Task: estimate the HSE result for AgSbS2 (Pnma) ((010)-plane biaxial strain: +0.5%).
Answer: volume per atom 24.1 A^3/atom
In the lab, unstrained AgSbS2 (C2/c) shows a volume of 23.17 Å³/atom (diffraction).

Q: What does EAM (force field) give for Ti2WPt3 (P3m1) (6 GPa)?
A: The volume per atom is 15.7 A^3/atom.

Q: What does r²SCAN+rVV10 give for C10H14O4Pt (P-1) (at 3 GPa)?
A: The volume per atom is 7.8 A^3/atom.
Measurements on C10H14O4Pt (P-1) at ambient pressure find a volume of 9.54 Å³/atom (200 K, diffraction).

Q: What does r²SCAN+D3(BJ) give for 1T-HfTe2 (P-3m1) (+0.8% uniaxial strain along [11-20])?
A: The volume per atom is 30.8 A^3/atom.

Task: estimate the SevenNet-0 (machine-learned potential) result for Ni2Co3RuSi4 (Fmm2).
Answer: volume per atom 12.2 A^3/atom

Q: What does GGA-PBEsol give for ordered Sc2Te0.75Se2.25 (C2) ((010)-plane biaxial strain: +3%)?
A: The volume per atom is 25.5 A^3/atom.

Q: What does r²SCAN give for beta-AgAlO2 ([010] axis strained uniaxially by +0.5%)?
A: The volume per atom is 12.7 A^3/atom.
In experiments on unstrained AgAlO2 (Pna21), the volume is 12.73 Å³/atom (diffraction).

Q: What does vdW-DF3-opt1 give for TaNb2Co2Al7 (Cm)?
A: The volume per atom is 14.8 A^3/atom.

Task: estimate the SOGGA result for ordered In0.8Al0.2P0.4Sb0.6 (Imm2).
Answer: volume per atom 29.2 A^3/atom

Q: What does GGA-PBEsol give for V2Ir3Hg (P4/mmm)?
A: The volume per atom is 14.7 A^3/atom.

Task: estimate the GGA-PBEsol result for Rb2ZnSnTe4 (I-42m) (-0.5% uniaxial strain along [001]).
Answer: volume per atom 33.7 A^3/atom

Q: What does MACE-MPA-0+D3(BJ) (machine-learned potential) give for AgInGeS4 (I-4)?
A: The volume per atom is 23.9 A^3/atom.

Q: What does GGA-PBEsol give for MoSi3C4 (Pmm2) (Pm order)?
A: The volume per atom is 11.0 A^3/atom.

Q: What does r²SCAN give for Cd5HgS3Te3 (Cm) ((001)-plane biaxial strain: -1.6%)?
A: The volume per atom is 29.8 A^3/atom.

Task: estimate the r²SCAN+rVV10 result for B2 CoSi.
Answer: volume per atom 10.5 A^3/atom

Q: What does HSE06+D3 give for C12H12N2Se2 (P-1) (3 GPa)?
A: The volume per atom is 9.2 A^3/atom.